Computed values

crystal & space group & case & theory & remark & result & experiment \\
\hline
GeBiSbTe₄ & R3m, rhombohedral & ultrathin sheet, 2-layer & optB88-vdW & doubtful & work function 5.52 eV & - \\
Ni$_6$FeMn & No. 225 & - & PET-OMat-S (machine-learned potential) & - & formation energy -0.11 eV per atom & - \\
WVS2Se2 & P-6m2 & P substituting for Se, 1 in 8 & PET-OMat-S (machine-learned potential) & doubtful: it includes the strain energy of another functional's geometry & substitution energy 1.22 eV & - \\
Ge4SSe3 & Pm & - & rev-vdW-DF2 & - & volume 23.7 Å³ per atom & - \\
Al$_4$Ni$_3$Pt & No. 146 & Ga at the Al position (next to 6 Al, 6 Ni and 1 Pt), Ga doping level: 6.25% & DFT (PBEsol) & - & lattice constant a 6.580 Å; lattice constant c 8.115 Å; mean distance from the doped site to its 13 nearest neighbours 2.689 Å; change in volume per atom 0.037 % & - \\
CrTiC$_2$ & No. 166 & neutral Cr vacancy defect, cell size N$_{atoms}$ = 28 & revTPSS & doubtful: the average over energy may be far from the value at the Fermi level itself, and can even change the other way & density of states within about 0.4 eV of the Fermi level 0.489 states/eV per atom & - \\
Sn$_4$GeSeTe$_4$ & No. 8 & neutral Se-on-Sn antisite (site 4 of 4), 30-atom supercell, elemental reference states & r2SCAN meta-GGA & doubtful: it includes the strain energy of another functional's geometry & formation energy 1.18 eV & - \\
WS$_2$ & No. 194 & two-dimensional (2D) nanosheet, 2-layer slab & DFT-LDA & - & calculated smallest direct gap 1.940 eV & WS2 (P63/mmc): smallest direct gap = 1.97 eV (roughly, as the A exciton's energy, at an unstated temperature, by spectroscopic ellipsometry, on exfoliated multilayer flakes) \\
Al$_8$YK & No. 12 & (010) face, film 8.6 angstroms in thickness & DFT (PBE) & - & density of states within about 0.2 eV of the Fermi level 0.407 states/eV per atom & - \\
SnSi2GeO8 & P-1 & - & r2SCAN meta-GGA & - & volume 9.2 Å³ per atom & - \\
In3N2As & P63mc & - & DFT (PBE) & - & lattice constant a 3.772 Å; lattice constant c 19.32 Å & - \\
LuScSi2O7 & C2 & neutral Si vacancy, 33-atom cell & HSEsol & - & calculated widest gap near the Fermi level 3.210 eV; calculated gap between filled and empty levels 2.530 eV; net spin moment of the cell 4 μB; largest spin moment on one atom 0.920 μB & - \\